Calculated properties

When tetragonal Mn2ZnAl (P4/mmm) is calculated with PBEsol, the volume per atom is 13 A^3/atom. When trigonal ordered CdSe0.5Te0.5 (P3m1) is calculated with Stillinger-Weber (force field), the volume per atom is 31 A^3/atom. When orthorhombic NaAs (P2_12_12_1) is calculated with LDA, the volume per atom is 23 A^3/atom. We ran PBE on trigonal Ga3As2Sb (P3m1) and found that its volume per atom is 26 A^3/atom. When rock-salt tantalum carbide is calculated with PBEsol, the volume per atom is 11 A^3/atom. Measurements on it find a volume of 11.04 Å³/atom (diffraction). We ran SevenNet-l3i5 (machine-learned potential) on CuAlTe2 (I-42d) and found that its volume per atom is 28 A^3/atom. We ran rev-vdW-DF2 on PbSi4C4Sn (P3m1) (+2.4% biaxial strain in the (0001) plane) and found that its volume per atom is 16 A^3/atom. We ran r2SCAN on triclinic ordered Hf0.75Zr0.25O2 (P1) (biaxially strained by +1.5% in the (001) plane) and found that its volume per atom is 11 A^3/atom. We ran PBE on hexagonal Fe3GeS4O (P-6m2) and found that its volume per atom is 17 A^3/atom. We ran SevenNet-l3i5+D3(BJ) (machine-learned potential) on rhombohedral lithium metaarsenite (R-3m) and found that its volume per atom is 10 A^3/atom. We ran r2SCAN on tetragonal ordered Hf0.5Ti0.5C (P4/mmm) and found that its volume per atom is 11 A^3/atom. We ran SevenNet-0 (machine-learned potential) on monoclinic yttrium oxide (C2/m) (at 2 GPa) and found that its volume per atom is 14 A^3/atom. When Y2O3 (Ia-3) at ambient pressure is measured, the volume is 14.90 Å³/atom (295 K, diffraction). We ran PBE+D3(BJ) on rutile SnO2 (P42/mnm) (+1.6% biaxial strain in the (001) plane) and found that its volume per atom is 13 A^3/atom. In the lab, unstrained SnO2 (P42/mnm) shows a volume of 11.97 Å³/atom (diffraction). We ran PBEsol on tetragonal PbCdSTe (P4/mmm) (at 0.5 GPa) and found that its volume per atom is 27 A^3/atom. When CuAu-I ordered In0.5Ga0.5As (P-4m2) is calculated with revPBE, the volume per atom is 27 A^3/atom. When cubic ordered Sn0.125Si0.375Ge0.5 (P-43m) (biaxially strained by +2% in the (001) plane) is calculated with GFN1-xTB (tight binding), the volume per atom is 24 A^3/atom. We ran PET-OMat-S (machine-learned potential) on orthorhombic PtPdAuIn (Pmm2) (biaxially strained by +0.5% in the (001) plane) and found that its volume per atom is 17 A^3/atom. When monoclinic Mg2CdCl6 (C2/m) is calculated with PBE+D3(BJ), the volume per atom is 23 A^3/atom. We ran PBE on alpha-gallium phosphate (P3_121) (biaxially strained by -1.2% in the (0001) plane) and found that its volume per atom is 13 A^3/atom. Measurements on unstrained GaPO4 (P3121) find a volume of 12.60 Å³/atom (173 K, diffraction). When Cd2STe (R3m) is calculated with PBEsol, the volume per atom is 29 A^3/atom. We ran PET-MAD-S 1.6 (machine-learned potential) on LaPd5 (P6/mmm) and found that its volume per atom is 18 A^3/atom. As measured, it has a volume of 17.97 Å³/atom (diffraction). We ran PET-OMAD-S (machine-learned potential) on tetragonal ordered Mg0.5Zn0.5O (P4/mmm) (biaxially strained by +2% in the (001) plane) and found that its volume per atom is 10 A^3/atom. We ran MACE-MPA-0 (machine-learned potential) on rhombohedral ordered In1.5Al0.5O3 (R3) (biaxially strained by +1.5% in the (11-20) plane) and found that its volume per atom is 12 A^3/atom. When rhombohedral ordered AlP0.5As0.5 (R3m) (at 4 GPa) is calculated with PET-OMAD-S (machine-learned potential), the volume per atom is 21 A^3/atom. We ran EAM (force field) on orthorhombic CoPd2Ni (Cmmm) and found that its volume per atom is 13 A^3/atom. We ran LDA on monoclinic Pt3TeSSe4 (Cm) (at 1 GPa) and found that its volume per atom is 20 A^3/atom. When tetragonal ordered Hf0.5Zr0.5N (P4/mmm) (biaxially strained by +2% in the (001) plane) is calculated with PBEsol, the volume per atom is 12 A^3/atom. We ran AM05 on rhombohedral silicon carbide (R-3m) (uniaxial [11-20] strain of +0.8%) and found that its volume per atom is 11 A^3/atom. In the lab, unstrained SiC (R3m) shows a volume of 10.33 Å³/atom (diffraction). We ran PET-OMat-S+D3(BJ) (machine-learned potential) on monoclinic antimony trisulfide (C2/m) and found that its volume per atom is 24 A^3/atom. Experimentally, Sb2S3 (Pnma) has a volume of 24.37 Å³/atom (diffraction). We ran PBE+D3(BJ) on MoSeTe (P63mc) and found that its volume per atom is 22 A^3/atom. When TiTaAl6 (Cmmm) is calculated with PBEsol, the volume per atom is 16 A^3/atom. When orthorhombic AuCuSn8 (C222) (biaxially strained by -1.2% in the (100) plane) is calculated with PBE, the volume per atom is 25 A^3/atom.